Crystal & Space group & Case & experiment & Functional & Calculated smallest direct gap [eV] \\
\hline
InGaAlP3 & P3m1 & -2.25% axial strain along [1-100] at fixed cross-section & - & HSE06@PBE & 1.784 \\
InGa2As3 & Imm2 & +1.5% uniaxial deformation along [001] & - & r²SCAN+D3(BJ) & 0.146 \\
GeSi4 & C2/m & - & - & HSE06@PBE & 1.481 \\
K2TeO3 & P-3 & -3% biaxial strain in the (0001) plane & - & DFT (PBEsol) & 3.635 \\
TiSiC2 & P63mc & - & - & HSEsol & 1.702 \\
Ga2AlPAs2 & P3m1 & +2.4% axial strain along [0001] at fixed cross-section & - & GW (G0W0 from LDA) & 0.949 \\
GaBP2 & R3m & biaxially strained by -1.6% in the (0001) plane & - & HSE06@PBE & 2.145 \\
TiSe2 (titanium diselenide) & - & 2D sheet & - & HSEsol & 1.579 \\
Ba3Ge2 & P43212 & - & - & DFT (PBEsol) & 0.408 \\
CdZn3S2Se2 & P3m1 & - & - & HSE06 hybrid DFT & 2.275 \\
GaAlN2 & Cm & (100)-plane biaxial strain: -3.6%, cell clamped out of plane & - & DFT (PBE) & 3.175 \\
SrSnBr4 & P4/nmm & at 4 GPa & - & DFT-LDA & 2.353 \\
Ti3GeO8 & P3m1 & biaxially strained by +1% in the (11-20) plane & - & GFN1-xTB (tight binding) & 3.169 \\
zincblende aluminium phosphide & - & biaxially strained by -1.2% in the (110) plane & unstrained AlP (zincblende, F-43m): smallest direct gap = 3.62 eV (300 K, excitonic gap, photoluminescence) & PBE+D3(BJ) & 3.350 \\
Ba2ZrPbO6 & I4/m & - & - & HSE06 hybrid DFT & 3.720 \\
SnSiO4 & Cmmm & - & - & DFT (PBE) & 1.570 \\
InGaN2 & Cm & -1.5% axial strain along [010] at fixed cross-section & In0.5Ga0.5N (alloy, wurtzite, P63mc): band gap = 1.75 eV (film, 295 K, optical absorption) & GLLB-SC & 1.042 \\
KLaSn2O6 & P4/mmm & +2.4% biaxial strain in the (001) plane, other dimensions held & - & HSE06 hybrid DFT & 3.132 \\
Sc2LuAlO6 & P-6m2 & at 3 GPa & - & r²SCAN0 & 6.390 \\
CaMgAsBr & Pmm2 & - & - & AM05 & 1.298 \\
SiGe3 & P3m1 & +1.5% biaxial strain in the (0001) plane, other dimensions held & - & r2SCAN meta-GGA & 0.367 \\
MoSSe & - & 2D sheet, uniaxial ε = +3.6% along the shortest lattice translation & - & PBE+rVV10L & 1.472 \\
SnGe4Si7 & Cm & +1.5% uniaxial deformation along [010] & - & mBJ & 0.955 \\
zinc-blende BeSe & F-43m & +1.5% shear strain between [110] and [001] & unstrained BeSe (zincblende, F-43m): smallest direct gap = 5.5 eV (direct gap at zone centre) & GW (G0W0 from PBE) & 5.720 \\